DFT results

We ran EAM (force field) on Ti4CoNiCu2 (space group P4mm, #99) (+3.6% biaxial strain in the (110) plane) and found that its average volume per atom is 15.2 Å³ per atom. We ran SCAN on hcp yttrium and found that its average volume per atom is 33.2 Å³ per atom. Experimentally, it has a volume of 33.18 Å³/atom (diffraction). When ScCu2InO4 (space group C2/m, #12) (+1.2% biaxial strain in the (100) plane) is calculated with PBE+U, the average volume per atom is 14.1 Å³ per atom. We ran PBE+D3 on LiBi (space group P4/mmm) (at 4 GPa) and found that its average volume per atom is 21.0 Å³ per atom. When delafossite CuInO2 (space group R-3m) (+1.6% biaxial strain in the (10-10) plane) is calculated with DFT (PBE), the average volume per atom is 14.5 Å³ per atom. Experimentally, unstrained CuInO2 (R-3m) has a volume of 13.60 Å³/atom (diffraction). When PtNiGe2 (space group Pmn2_1, #31) (+3% uniaxial strain along [001]) is calculated with DFT (PBE), the average volume per atom is 15.6 Å³ per atom. We ran DFT (PBE) on AuIn2Sb2 (space group P-3m1, #164) (at 2 GPa) (remark: doubtful: the cells may differ in a second way, such as a distortion that only some of them made, so their differences needn't come from the stated change) and found that its average volume per atom is 24.7 Å³ per atom. When Mg4TlSb (space group R-3m) is calculated with PET-OMAD-S (machine-learned potential), the average volume per atom is 25.7 Å³ per atom. When Li2GeVO4 (space group Pmn2_1, #31) is calculated with PBE+U, the average volume per atom is 11.3 Å³ per atom. We ran DFT (PBEsol) on Pt3Hg (space group Pm-3m, #221) (+1.6% biaxial strain in the (111) plane) and found that its average volume per atom is 16.3 Å³ per atom. When ordered Si0.25Ge0.75O2 (space group C2, #5) is calculated with DFT (PBEsol), the average volume per atom is 14.7 Å³ per atom. When 3C-silicon carbide (space group F-43m, #216) (-2.4% uniaxial strain along [001]) is calculated with WC, the average volume per atom is 10.3 Å³ per atom. Experiment gives unstrained SiC (F-43m) a volume of 10.35 Å³/atom (diffraction). When Co3Ni2Si10 (space group I4/mmm, #139) is calculated with DFT (PBEsol), the average volume per atom is 12.6 Å³ per atom. We ran PW91 on dipotassium disulfide (space group P-62m, #189) and found that its average volume per atom is 31.0 Å³ per atom. We ran DFT-LDA on NbZrN2 (space group P-6m2, #187) and found that its average volume per atom is 11.0 Å³ per atom. We ran r2SCAN meta-GGA on Sn4ZnSe5 (space group I4/mmm) and found that its average volume per atom is 26.8 Å³ per atom. We ran DFT (PBE) on lanthanum niobate (space group P-4m2, #115) and found that its average volume per atom is 12.8 Å³ per atom. As measured, LaNbO4 (C2/c) has a volume of 13.85 Å³/atom (diffraction). When fluorite-type germania is calculated with DFT-LDA, the average volume per atom is 8.8 Å³ per atom. In experiments on GeO2 (P42/mnm), the volume is 9.26 Å³/atom (diffraction). We ran r2SCAN meta-GGA on Sn3Ge4Te7 (space group C2/m, #12) and found that its average volume per atom is 29.0 Å³ per atom. When ScInAlN3 (space group P-3m1, #164) (P-3m1 order with 17% unlike pairs) is calculated with PET-OMAD-S (machine-learned potential), the average volume per atom is 10.6 Å³ per atom. When Pb2SnS2Se (space group P3m1, #156) is calculated with PET-OMAD-S (machine-learned potential), the average volume per atom is 25.9 Å³ per atom. When SnSeS (space group P3m1, #156) is calculated with MACE-MPA-0+D3(BJ) (machine-learned potential), the average volume per atom is 24.0 Å³ per atom. We ran DFT (PBE) on HfZrS4 (space group P21/m) and found that its average volume per atom is 20.4 Å³ per atom. When CoCuAl2 (space group Cmme, #67) is calculated with PET-OMAD-S (machine-learned potential), the average volume per atom is 12.1 Å³ per atom. When beta-silver mercury iodide is calculated with GFN1-xTB (tight binding), the average volume per atom is 37.2 Å³ per atom. Measurements on it find a volume of 36.01 Å³/atom (diffraction). We ran PET-OMat-S (machine-learned potential) on TaVCrC (space group P-3m1, #164) and found that its average volume per atom is 12.7 Å³ per atom. We ran AM05 on manganese bismuth (space group P6_3/mmc, #194) (-2.25% biaxial strain in the (11-20) plane) and found that its average volume per atom is 21.2 Å³ per atom. We ran DFT (PBE) on ordered PbTe0.5S0.5 (space group R-3m, #166) and found that its average volume per atom is 31.0 Å³ per atom. When In2AlAs3 (space group I-4m2, #119) (-3.6% biaxial strain in the (110) plane) is calculated with DFT (PBE), the average volume per atom is 26.4 Å³ per atom. We ran PBE+D3(BJ) on sylvanite (AuAgTe4) (-3% biaxial strain in the (100) plane) and found that its average volume per atom is 26.4 Å³ per atom. Measurements on unstrained AuAgTe4 (P2/c) find a volume of 27.76 Å³/atom (diffraction). We ran DFT (PBE) on RbLiSn2Cl6 (space group P4/mmm, #123) (at 3 GPa) and found that its average volume per atom is 31.1 Å³ per atom. When vacancy-ordered double perovskite rubidium hexachlorotitanate (space group Fm-3m, #225) is calculated with DFT (PBE), the average volume per atom is 29.6 Å³ per atom. In experiments on Rb2TiCl6 (Fm-3m), the volume is 27.13 Å³/atom (diffraction).